HSE06+D3(BJ) gives trigonal VSn4Te10 (P-3m1, no. 164) (uniaxial strain ε = -1% along [11-20]) a DOS within ~0.4 eV of EF of 0.371 states/eV per atom, a spin polarization ratio near the Fermi energy of 3.30 %, a maximum atom-resolved spin moment of 2.116 μB, a strain energy Es of -1.004 meV/atom and a uniaxial stress (+ tensile, − compressive) of 0.162 GPa. PET-OMat-S (machine-learned potential) predicts that Sc3YN2 (P63/mmc) (remark: without LO-TO splitting) has a highest phonon wavenumber at q = 0 (without LO–TO splitting) of 506 cm-1. MACE-MPA-0 (machine-learned potential) gives Ga2Al4AsSb5 (Pmm2) a bulk modulus of 53 GPa. PBE0 predicts that triclinic C3H5N9 (P-1, no. 2) has a calculated band-gap energy of 5.39 eV. HSE06 hybrid DFT gives MnCoB2 (Pmc21) (at 6 GPa) (remark: doubtful: the cell isn't fully relaxed) a volume per atom of 8.4 Å³ per atom. PBEsol+DMFT predicts that orthorhombic Mg2MnSe3 (Imm2, no. 44) (under an applied pressure of 1 GPa) has a long-time d-shell moment in the paramagnet (maximum over sites) of 4.798 μB and a largest instantaneous d-electron local moment of 4.819 μB. optB88-vdW+U gives DyInSe2 (R-3m) a DOS within ~0.2 eV of EF of 1.491 states/eV per atom, a mean Fermi speed of 1.380 10⁵ m/s, a spin polarization ratio near the Fermi energy of -75.93 % and a maximum atom-resolved spin moment of 4.499 μB. r2SCAN-L predicts that tetragonal ordered In2.5Ga0.5Te4 (I-4, no. 82) (uniaxial strain ε = +3% along [001]) has a calculated band-gap energy of 0.00 eV. r2SCAN meta-GGA predicts that hexagonal ordered NaSe0.5S0.5 (P63mc, no. 186) ((10-10) in-plane biaxial strain of +1.6%) has a volume per atom of 23.9 Å³ per atom. As measured, Y2O3 (Ia-3) has a volume of 15.07 Å³/atom (298 K, diffraction). PET-MAD-S 1.6 (machine-learned potential) gives Gd2S3-type Y2O3 (Pnma, no. 62) a volume per atom of 12.8 Å³ per atom. r2SCAN meta-GGA gives orthorhombic ZrPt2 (Immm, no. 71) a DOS within ~0.2 eV of EF of 0.502 states/eV per atom and a mean Fermi speed of 4.125 10⁵ m/s. AK13 gives monoclinic In3Al2As2Sb3 (Cm, no. 8) ((001) in-plane biaxial strain of -2%) a calculated band-gap energy of 0.99 eV. rev-vdW-DF2 predicts that Zr4S2Se5Te (P3m1) (+1.5% biaxial strain in the (0001) plane) has a strain energy Es of 3.661 meV/atom and a half-trace of the in-plane stress tensor (compression negative) of 1.657 GPa. rev-vdW-DF2 gives orthorhombic FeCoPI (Pmm2, no. 25) a DOS within ~0.2 eV of EF of 0.588 states/eV per atom and a mean Fermi speed of 2.870 10⁵ m/s. HSE06 hybrid DFT gives trigonal HfMoSe4 (P-3m1, no. 164) a calculated band-gap energy of 0.00 eV. GGA-PBEsol predicts that tetragonal MgMnSi (P4/nmm, no. 129) (uniaxial strain ε = +1.2% along [001]) has an a-axis lattice constant of 3.775 Å, a length of lattice vector c of 6.402 Å, a density of 3.907 g/cm^3, a mean NN distance of 2.501 Å, a shortest Si–X distance (X in the first shell) of 2.368 Å and a maximum distance from Si to its first-shell neighbors of 2.368 Å. EAM (force field) gives tetragonal Ta3Pd2 (I4/mmm, no. 139) ((100) in-plane biaxial strain of +1.5%) a strain energy Es of 2.962 meV/atom and a half-trace of the in-plane stress tensor (compression negative) of 1.821 GPa. vdW-DF2 predicts that hexagonal Nb2AuC (P63/mmc, no. 194) ((11-20) in-plane biaxial strain of +2%) has a DOS within ~0.2 eV of EF of 0.564 states/eV per atom. GGA-PBEsol gives orthorhombic HfVMo2N2 (Amm2, no. 38) (cell parameters taken from TiVMo2N2) a DOS within ~0.2 eV of EF of 0.583 states/eV per atom. GGA-PBEsol gives orthorhombic HfZr2PtAu2Al3 (Amm2, no. 38) ((001) in-plane biaxial strain of -1.5%) a reflectance (589 nm) of 51.24 %, a refractive index at a wavelength of 589 nm of 3.352, an Im(ñ) at 589 nm of 2.926, a refractive index at a wavelength of 193 nm of 1.763 and an Im(ñ) at 193 nm of 2.135. SevenNet-l3i5 (machine-learned potential) gives tetragonal Fe5CoSi2 (P-4m2, no. 115) a ΔEf of -0.43 eV per atom. TM predicts that orthorhombic TaNbB3 (Amm2, no. 38) has a DOS within ~0.2 eV of EF of 0.263 states/eV per atom. r2SCAN meta-GGA predicts that RuCo8 (I4/mmm) has a ΔEf of 0.03 eV per atom. HISS+SOC gives rhombohedral LaYSbBi (R3m, no. 160) (uniaxial strain ε = -2% along [11-20]) a DOS within ~0.2 eV of EF of 0.107 states/eV per atom. DD-RSH-CAM gives monoclinic C4Cl6 (C2/m, no. 12) a calculated minimum direct band gap of 8.618 eV. MACE-MPA-0 (machine-learned potential) predicts that Cr4Mn3Ru (Pmmm) has a VRH shear modulus G of 77.41 GPa, an aggregate Young's modulus Y (VRH) of 183.7 GPa, an isotropic Poisson ratio (VRH) of 0.186, a longitudinal wave speed cL in a polycrystal of 4.989 km s⁻¹, a vt (polycrystal) of 3.098 km s⁻¹ and a Debye temperature from elastic constants of 441.7 K. PET-MAD-S 1.6 (machine-learned potential) gives rhombohedral Al7PAs6 (R3m, no. 160) a ΔEf of -0.63 eV per atom. Experiment gives unstrained VPt3 (phase not stated) an ordered moment of 1 μB (for V, 1.7 K, atomically ordered). HISS predicts that tetragonal VPt3 (I4/mmm, no. 139) (cell parameters taken from VAg3) has a DOS within ~0.2 eV of EF of 0.529 states/eV per atom, a spin polarization ratio near the Fermi energy of 56.98 % and a maximum atom-resolved spin moment of 2.273 μB. GGA-PBEsol predicts that tetragonal TaNbAu6Zn4 (P4/mmm, no. 123) (under an applied pressure of 15 GPa) has a DOS within ~0.4 eV of EF of 0.395 states/eV per atom. r2SCAN meta-GGA predicts that rhombohedral CsKInBi (R3m, no. 160) (under an applied pressure of 1.5 GPa) has a volume per atom of 40.0 Å³ per atom. PET-OMat-S (machine-learned potential) predicts that tetragonal Be2CdZnSe4 (I-42m, no. 121) has a softest optical mode frequency at q = 0 (negative if unstable) of 76.52 cm-1. PET-OMat-S (machine-learned potential) gives tetragonal MgMn2Rh3 (P4/mmm, no. 123) a VRH shear modulus G of 69.16 GPa, an aggregate Young's modulus Y (VRH) of 178.6 GPa, an elastic stiffness constant C11 of 217.6 GPa, an elastic stiffness constant C12 of 112.2 GPa, an elastic stiffness constant C13 of 107.3 GPa and an elastic stiffness constant C33 of 194.9 GPa.